DFT results

crystal & space group & system & method & remark & result & measured \\
\hline
Hg3Ge3Si5O17 & P1 & - & r2SCAN & - & density 4.30 g/cm^3; cohesive energy (E_coh) 5.22 eV/atom & - \\
NaTl2CuI4 & I-42m, tetragonal & ISPIN = 1 & r2SCAN+rVV10 & - & density 6.29 g/cm^3; cohesive energy (E_coh) 2.71 eV/atom & - \\
RaPdH3 & I4/mmm, tetragonal & - & r2SCAN & - & highest zone-centre vibrational wavenumber excluding the longitudinal-optical (LO) shift 1555 1/cm & - \\
ScGa3Al2 & P-3m1, trigonal & - & r2SCAN & - & mean atomic volume 16.8 Å3/atom & - \\
ordered K0.75Na0.25F & Fmm2, orthorhombic & - & r2SCAN & - & magnetization M 0.00 μ_B/atom & - \\
rhombohedral CsGeCl3 & R3m & - & PBEsol & - & mean atomic volume 29.9 Å3/atom & - \\
magnesium orthotellurate & R-3, rhombohedral & - & HSE06, of the electrons alone, at long wavelengths & - & birefringence δ 0.013; n 1.737 & - \\
Rb2Sr(TeO3)2 & P-3, trigonal & - & r2SCAN & - & density 4.21 g/cm^3; formation energy ΔEcp relative to the most competing phases 42 meV atom⁻¹; cohesive energy (E_coh) 4.06 eV/atom & - \\
NiAs-type MgS & P63/mmc & - & r2SCAN+rVV10 & - & maximum eigenvalue of the hole effective-mass tensor 2.90 m0; splitting between the top two valence bands at the VBM 0.00 eV; minimum CB to CB+1 separation ΔE_min around the CBM 0.76 eV; smallest separation ΔE_min to the next band for near-edge hole states 0.00 eV & - \\
Cu6W5S10Br6 & Cm, monoclinic & - & r2SCAN+rVV10 & - & density 6.23 g/cm^3; formation energy ΔEcp relative to the most competing phases 38 meV atom⁻¹; cohesive energy (E_coh) 4.57 eV/atom & - \\
orthorhombic perovskite sodium metatantalate & Pnma, orthorhombic & - & r2SCAN & - & density 7.15 g/cm^3; formation energy ΔEcp relative to the most competing phases -56 meV atom⁻¹; cohesive energy (E_coh) 6.41 eV/atom & density 7.127 g/cm³ (single crystal) \\
bismuth nickel oxide & R3c, rhombohedral & - & r2SCAN & - & enthalpy of formation -1.15 eV/atom & - \\
CsZn3PBr4 & P3m1, trigonal & temperature: 300 & Boltzmann equation in PET-MAD, on a structure that the potential relaxed and DFT didn't & - & average phonon linewidth as a percentage of frequency at 300 K from a BTE calculation with a machine learning potential (MLP) 26.5 % & - \\
Cu3TeS3Br & R3m & - & HSE06 & - & mean atomic volume 21.1 Å3/atom & - \\
SrOsRhP2 & P3221, trigonal & - & PBEsol, quasi-harmonic to first order & - & mean linear CTE (300–1000 K, PBEsol) 7.7 ×10⁻⁶ K⁻¹; direction-averaged linear CTE at 300 K from PBEsol 7.0 ×10⁻⁶ K⁻¹; average Grüneisen parameter at 300 K (PBEsol) 1.45; αV BT (300 K, PBEsol) 2.99 MPa/K & - \\
Ra2BiNbO6 & R-3, rhombohedral & - & HSE06 & - & computed Eg^dir 3.36 eV & - \\
Hf3HgB4 & P-6m2, hexagonal & - & phonons alone in PBEsol, at 300 K & - & 300 K mean free path of conduction electrons 17.7 nm & - \\
Ba2PtCuP2 & Pmm2, orthorhombic & - & PBEsol & - & magnetization M 0.00 μ_B/atom & - \\
ordered Mg2.5Hg0.5In1.5Al0.5 & R3m, rhombohedral & - & PBE & - & density 5.12 g/cm^3; formation energy ΔEcp relative to the most competing phases 57 meV atom⁻¹; cohesive energy (E_coh) 1.87 eV/atom; density of states at the Fermi level 0.40 per eV per atom & - \\
Rb2LiAlF6 & P4/mmm, tetragonal & - & r2SCAN & - & density 3.97 g/cm^3; formation energy ΔEcp relative to the most competing phases 31 meV atom⁻¹; cohesive energy (E_coh) 4.63 eV/atom & - \\
LuGaF6 & R-3, rhombohedral & - & r2SCAN & without LO-TO splitting & highest optical phonon frequency at Γ 635 1/cm & - \\
MgInBiH & P4/nmm, tetragonal & - & PBEsol with the coupling to phonons & - & linear specific heat coefficient 4.99 mJ/(mol K²) & - \\
ScSn3 & Cmcm, orthorhombic & - & r2SCAN & - & spectral bandwidth of optical hyperbolicity 0.00 eV; metric chroma (C*) 4; CIELAB lightness 85; a* (+ red, − green) 2; colour coordinate b* 3; plasma energy (minimum over polarisation directions) 3.47 eV & - \\
LaOS & C2/m, monoclinic & - & r2SCAN & - & mean atomic volume 19.6 Å3/atom & LaOS (Cmce): volume 19.43 Å³/atom (diffraction) \\